DFT results

SevenNet-0 (machine-learned potential) run on CoNi₂Al₆ intermetallic (I4/mmm, #139) finished: lowest q = 0 optical phonon frequency ν_opt (minus sign if imaginary) = 104.1 1/cm
LDA run on tin zinc oxide SnZnO₂ (P4mm, #99) finished: average electron effective mass = 0.47 mₑ
rSCAN run on SnBiSbTe4 (R3m) (remark: doubtful: it includes the strain energy of another functional's geometry) finished: ΔH_f = -0.21 eV per atom
PBEsol run on As1 I1 Zn2 (P6̄m2, #187), under 2 GPa finished: density of states at the Fermi level = 0.204 states/eV per atom, average Fermi velocity = 6.181 10⁵ m/s
r2SCAN run on BaSO4 (Cmcm) finished: volume = 16.9 Å³ per atom [observed: BaSO4 (Pnma): volume 14.44 Å³/atom (diffraction)]
PBE run on Ge2 N8 Si3 Sn1 (Pm, #6), uniaxial strain ∥ [001]: +2%, transverse dimensions constant finished: lowest q = 0 optical phonon frequency ν_opt (minus sign if imaginary) = 90.12 1/cm, ε_∞ (isotropic average) = 5.041, static refractive index n(0) averaged over directions = 2.245
PET-OMat-S+D3(BJ) (machine-learned potential) run on As1 In3 P2 (Cc, #9) finished: lowest q = 0 optical phonon frequency ν_opt (minus sign if imaginary) = 43.34 1/cm
PBE run on zinc mercury sulfide ZnHgS₂ (P3m1, #156), in the unit cell of CdHgS₂ (remark: doubtful: the gap is so narrow that the bands may be crossed or inverted) finished: calculated smallest valence-to-conduction band gap at the same k-point = 0.136 eV